Simulation summary

Compound  Symmetry  Case  observed  Method  Remark  Result
zinc-blende ZnS  F-43m  -2.4% uniaxial strain along [110]  -  Stillinger-Weber (force field)  -  energy relative to the unstrained cell 2.849 meV/atom; uniaxial stress, positive in tension -2.209 GPa
rock-salt HgS  Fm-3m  -  HgS (F-43m): volume = 25.05 Å³/atom (diffraction)  r2SCAN  -  volume 21.1 Å³ per atom
CaMg3H8  Immm  at 3 GPa  -  PBEsol  -  hole mass (harmonic mean over directions) 0.777 m_e
KBe2BO3F2  R32  uniaxial strain ∥ [11-20]: +1.6%  unstrained KBe2BO3F2 (R32): optical gap = 9.7 eV (7 K, lowest)  HSE06@PBE  -  calculated band gap 8.02 eV
AlInGa2S6  R3  uniaxial strain ∥ [11-20]: +3%, transverse dimensions constant  -  LDA  -  calculated smallest direct gap 0.911 eV
SnGeO2  P4/nmm  +3% equibiaxial strain in (001), other strain components zero  -  LDA  -  lowest optical phonon at the zone centre (negative if imaginary) -106.4 cm⁻¹
SmCo2Al3  P6/mmm  ε_biax = +0.5% in the (0001) plane  -  PBEsol  doubtful: the reference from which the result counts may be unsound  energy relative to the unstrained cell -1.164 meV/atom
GaIn2BAs4  Cm  at 4 GPa  -  PBEsol  -  volume 21.9 Å³ per atom
Ca2TiZrO6  P4/mmm  -  -  r²SCAN+rVV10  -  calculated band gap 2.86 eV
MgAl2S4  Fd-3m  -  -  PBEsol  -  energy of formation -1.23 eV per atom
TaSi2CGe2  P3m1  at 3 GPa  -  PBEsol  doubtful: the cells may differ in a second way, such as a distortion that only some of them made, so their differences needn't come from the stated change  change in volume -2.772 %
Zn6S3SeTe2  P3m1  ε_biax = -0.8% in the (0001) plane  -  PBE  -  mean electron mass 0.14 electron masses